Computed values

When ZrMo3N4 in Pm-3m is calculated with DFT (PBEsol), the magnetization M is 0.00 μB/atom.
When MgCdGe2P4 in I-4 (wavelength: 213, thickness: 1200, diameter: 40, bias: 3, gap: HSE06, bands: hse06) is calculated with AMSET (on HSE06's bands), the electron drift mobility in the photodiode is 534.5 cm2/V·s and the mobility μ_p of holes in the photodiode material is 240.6 cm2/V·s.
We ran DFT (r2SCAN) on wolframite-type InVO4 and found that its cell volume per atom is 11.0 Å³ per atom. Measurements on InVO4 (Cmcm) find a volume of 13.53 Å³/atom (diffraction).
When CuPt-ordered GaAlAs2 is calculated with hybrid DFT (HSE06), the E_form is -0.53 eV/atom.
When SrCa(O2)2 in C2 is calculated with DFT (r2SCAN), the density is 3.83 g/cm^3, the formation energy ΔE_cp relative to the most competing phases is 13 meV atom⁻¹ and the atomisation energy per atom is 4.64 eV/atom.
We ran anisotropic Eliashberg theory in r2SCAN on Nb2MoB2 in P4/mbm and found that its anisotropic Eliashberg T_c (r2SCAN, with any spin-orbit correction) is 0.0 K.
When CuGa3P2Se2 in Fmm2 (temperature: 600, bands: hse06, carriers: holes, doping: 19) is calculated with phonons at Γ and the response to a field (r2SCAN), the low-frequency dielectric constant used as input to AMSET is 12.6 and the effective energy of the polar optical phonons is 31 meV.
We ran derived from Eliashberg theory (on r2SCAN's linear response, with PBEsol's spin-orbit correction) on In3SbSe2 in #139 and found that its thermodynamic critical field H_c at 0 K is 24 mT.
We ran DFT (r2SCAN) on wurtz-stannite Cu2MnSiS4 and found that its density is 3.82 g/cm^3, its formation energy ΔE_cp relative to the most competing phases is -9 meV atom⁻¹ and its atomisation energy per atom is 4.15 eV/atom. Experiment gives it a density of 3.7431 g/cm³ (orthorhombic, calculated from X-ray cell).
We ran r2SCAN+U on AlMoO4 in #65 and found that its density is 5.17 g/cm^3.
We ran DFT (r2SCAN) on Cs2SiB4O9 (100) in #5 and found that its E_surf is 0.65 J m-2.
When the (101) surface of Ag2ZnSnS4 in I-4 is calculated with DFT (r2SCAN) (remark: may be polar), the E_surf is 0.44 J m-2.
When MnCrO4 in #63 is calculated with HSE06 with independent particles, the HSE06 high-frequency dielectric constant in the independent-particle approximation is 5.52 and the HSE06 absorption coefficient at 193 nm is 63.18 per μm.
When Sc7In3N2 in Cmmm (temperature: 750) is calculated with hybrid DFT (HSE06), the Γ_4ph/Γ_total of heat-carrying modes (750 K, BTE, HSE06) is 10.0 % and the cutoff MFP giving half of the total lattice thermal conductivity at 750 K by the BTE with the HSE06 hybrid functional is 17.9 nm.
When AcFeO3 in #221 is calculated with Meep, on r2SCAN+U with the gap of HSE06, the ER of the wire-grid polarizer (WGP) at 248 nm is 20.5 dB and the wire-grid transmission for the passed polarisation at 248 nm is 44 %.
When Th6Mn23-type Lu6Fe23 in #225 is calculated with DFT (r2SCAN), the maximum local magnetic moment is 2.84 Bohr magnetons, the magnetisation μ_0M is 1.49 T, the magnitude of the spin polarization at the Fermi level is 9 % and the magnetic energy difference ΔE = E_other − E_FM (lowest-energy other order) is 58 meV per magnetic atom.